When Pb2SiSe4 in Pnma is calculated with r2SCAN+rVV10, the volumetric mass density is 6.47 g/cm3, the ΔE vs. competing phases is 61 meV/atom and the E_coh per atom is 3.67 eV/atom.
When BaCu6P2 in P4/mmm, No. 123 is calculated with DFT (r2SCAN), the width of the hyperbolic energy window is 0.00 eV, the chroma is 8, the perceptual lightness L* is 73, the a* is -1, the CIELAB yellow-blue coordinate b* is 8 and the lowest plasma energy Ep over electric-field directions is 3.79 eV.
We ran DFT (r2SCAN) on LaAgH3 in Pm-3m, No. 221 and found that its ΔHf is -0.21 eV/atom.
When CaPdCd in Pnma, No. 62 is calculated with DFT (r2SCAN), the mean atomic volume is 22.3 A^3/atom.
We ran hybrid DFT (HSE06) on CaBiO2Br in I4mm and found that its theoretical VBM–CBM gap is 3.28 eV.
When Ca3In2N4 in Pnnm, No. 58 is calculated with DFT (r2SCAN), the static dielectric constant is 37.1.
We ran DFT (r2SCAN) on CrP2 in Pnnm, No. 58 (nonmagnetic calculation) and found that its volumetric mass density is 4.53 g/cm3, its E_coh per atom is 3.55 eV/atom and its DOS at the Fermi level is 0.854 per eV per atom.
When Li2SrNi2N2 in Cmmm, No. 65 is calculated with r2SCAN+rVV10, the max. eigenvalue of the ωp tensor is 7.80 eV and the largest minus smallest principal plasma frequency is 6.36 eV.
We ran r2SCAN+rVV10 on Re2Cu8Al5 in I4/mmm, No. 139 (wavelength: 633, thickness: 10) and found that its lowest plasma energy Ep over electric-field directions is 1.96 eV, its reflectivity at 633 nm is 56 %, its plasmonic FOM (−Re ε/Im ε) at 633 nm is 0.33, its perceptual lightness L* is 75, its a* is 6 and its CIELAB yellow-blue coordinate b* is 4.
We ran DFT (r2SCAN) on CaMg4Pb2Ge in R-3m and found that its frequency of the highest optical mode at q = 0 neglecting LO–TO splitting is 245 1/cm, its lowest optic-mode frequency ω_opt,min is 49 1/cm and its vibrational frequency of calcium moving in phase with its own copies is 118 1/cm.
We ran r2SCAN+rVV10 on LiMn2O3(OH)3 in Cm, No. 8 and found that its volumetric mass density is 3.68 g/cm3, its ΔE vs. competing phases is -1 meV/atom and its E_coh per atom is 4.47 eV/atom.
We ran DFT (r2SCAN) on BaSnGe3O9 in P-6c2, No. 188 and found that its optical permittivity ε_opt is 3.03, its lowest Γ-point optical vibrational wavenumber is 54 1/cm, its max. Gamma-point phonon frequency (incl. LO/TO splitting) is 916 1/cm and its average polar-mode frequency ⟨ω⟩ is 98 1/cm.
We ran DFT (r2SCAN) on SrTm2UO7 in Cmcm, No. 63 (remark: 4f levels left out) and found that its theoretical minimum vertical gap between the valence and conduction bands is 1.29 eV.
When ThZn2Al2 in I4/mmm is calculated with DFT (r2SCAN), the ΔHf is -0.44 eV/atom.
When NaBeF3 in P212121, No. 19 is calculated with r2SCAN+rVV10, the volumetric mass density is 2.61 g/cm3, the ΔE vs. competing phases is 24 meV/atom and the E_coh per atom is 4.87 eV/atom.
We ran r2SCAN+rVV10 on Ba3GeBr2 in Immm and found that its volumetric mass density is 4.64 g/cm3, its ΔE vs. competing phases is -12 meV/atom, its E_coh per atom is 3.90 eV/atom and its DOS at the Fermi level is 0.10 per eV per atom.
In experiments on NbSe2Br2 (P-1), the volume is 26.08 Å³/atom (diffraction). We ran vdW-DF-cx on NbSe2Br2 in P-1 and found that its mean atomic volume is 25.6 A^3/atom.
We ran hybrid DFT (HSE06) on BiGeAsO6 in R3, No. 146 and found that its ΔHf is -1.34 eV/atom.
We ran DFT (r2SCAN) on LiPbBi2 in P4/mmm, No. 123 and found that its mean atomic volume is 27.6 A^3/atom.
We ran DFT (PBEsol) on SrLaCd2Ge2 in P-3m1, No. 164 and found that its 300 K nanowire resistivity for a square cross section 8 nm on a side is 113.8 micro-ohm cm.
When Hg4As2BrCl in Pmma, No. 51 is calculated with r2SCAN+D4, the ΔHf is -0.32 eV/atom.
When NaHSe in P21/m, No. 11 is calculated with rev-vdW-DF2, the magnetization M is 0.00 μB/atom.
We ran r2SCAN+rVV10 on Lu2IrSi3 in P6/mmm, No. 191 and found that its magnetization M is 0.00 μB/atom.
We ran r2SCAN+rVV10 on AuBSe2 in Ibam, No. 72 and found that its mean atomic volume is 20.1 A^3/atom.
When Li3B2 in R-3m, No. 166 is calculated with r2SCAN+rVV10, the ΔHf is -0.13 eV/atom.
When ScVB4 in P6/mmm, No. 191 is calculated with DFT (r2SCAN), the lowest principal value of ρe-ph at room temperature from the r2SCAN functional is 8.95 micro-ohm cm, the maximum-to-minimum directional resistivity ratio from the r²SCAN functional is 2.13, the phonon-limited resistivity at 77 K from the Ziman formula (r2SCAN) is 0.35 micro-ohm cm, the relative temperature coefficient of the electron-phonon resistivity, d(ln ρ)/dT, at room temperature is 0.55 % per K, the Drude relaxation time at room temperature (r2SCAN) is 29.4 fs and the ħω_p (r²SCAN) is 3.91 eV.
When Sc2Mo2AlC2N in P63/mmc, No. 194 is calculated with DFT (PBEsol), the ΔHf is -0.84 eV/atom.
We ran DFT (r2SCAN) on ZnIn2SeS3 in P21/m, No. 11 and found that its mean atomic volume is 24.6 A^3/atom.
We ran DFT (r2SCAN) on Au2GeS3 in Cmc21, No. 36 (remark: without LO-TO splitting) and found that its highest phonon wavenumber at q = 0 (without LO–TO splitting) is 410 1/cm.
We ran DFT (r2SCAN) on Cs2ZrO3 in Cmcm, No. 63 (remark: without LO-TO splitting) and found that its highest phonon wavenumber at q = 0 (without LO–TO splitting) is 703 1/cm.
When LiSn (P2/m) is measured, the band gap is 0 eV (metallic, no gap). When LiSn in I213 is calculated with DFT (r2SCAN), the theoretical VBM–CBM gap is 0.00 eV.
We ran hybrid DFT (HSE06) on CsNbN2 in I-42d, No. 122 and found that its theoretical minimum vertical gap between the valence and conduction bands is 2.76 eV.